Simulation summary

chalcopyrite silver gallium sulfide; r2SCAN meta-GGA; electronic part of the relative permittivity at the r²SCAN level 6.26; vs experiment: electronic permittivity = 5.7 (optical reflectivity)
(4-3-11)-oriented Li6Mg surface (#148); r2SCAN meta-GGA; specific surface energy 0.56 J m⁻²
SrLa2Ga6 (#191); r2SCAN meta-GGA; volumetric mass density 5.91 g/cc; energy relative to competing phases -4 meV atom⁻¹; E_coh 3.72 eV/atom; N(EF) 0.34 per eV per atom
(001)-oriented Ge7Si25 surface (#1); r2SCAN meta-GGA; specific surface energy 1.38 J m⁻²
zinc-blende magnesium telluride; at 0 K, r²SCAN; maximum clamped Pockels coefficient r^S 1.60 pm/V; maximum clamped electro-optic figure of merit n³r 17.7 pm/V; largest clamped electro-optic figure of merit n³r/ε with ε along the field 2.43 pm/V
CdMn2Cl6 (P-31m); r²SCAN+rVV10; ΔEf -1.58 eV/atom
bismuth ruthenate pyrochlore; r²SCAN+DMFT at 600 K; relative change in ρ at one-tenth of the assumed scattering rate 27 %; κel (DMFT, PM phase, T = 600 K) 7.5 W/m-K
Ag2MoCl6 (#148); HSE06 hybrid DFT; calculated direct band gap 1.06 eV
Hf3Zr2Si4 (P41212), (111) surface; r2SCAN meta-GGA; specific surface energy 2.16 J m⁻²
PbPtTe (P213); r²SCAN+rVV10, harmonic; min. cell-doubling phonon freq. (r2SCAN, imaginary as negative) 42 cm^-1; max. phonon frequency at q = 0 (r2SCAN, without NAC) 166 cm^-1; r2SCAN frequency of the lowest optical mode at Γ (negative values denote imaginary frequencies) 58 cm^-1; mean vibrational frequency from the r²SCAN functional 111 cm^-1; vibrational zero-point energy at the r²SCAN level 20.7 meV atom⁻¹; upper-to-lower edge frequency ratio of the lowest phonon band gap (r2SCAN, 1 if no gap) 1.09
Li2SnS3 (#9); HSE06 hybrid DFT; calculated direct band gap 2.91 eV; vs experiment: Li2SnS3 (C2/c): band gap = 2.38 eV
Ra5CrN5 (#12); r²SCAN+rVV10; magnetic moment per atom 0.00 μB per atom
K3AlO3 (C2/m); HSE06 hybrid DFT; ΔEf -2.00 eV/atom
KSbP2S6 (P21); r2SCAN meta-GGA; ΔEf -0.58 eV/atom
V3B4 (Immm), (015) surface; r2SCAN meta-GGA; workfunction 4.73 eV
1T-molybdenum disulfide; r2SCAN meta-GGA; intermediate principal plasma energy normalized to the largest 1; solar absorptivity of a planar surface 53 %; visible light transmission (VLT) at 10 nm film thickness 55 %; plasmonic FOM (−Re ε/Im ε) at 633 nm 0.04; R at 633 nm 42 %; polarised reflectance contrast ΔR at 633 nm 29 points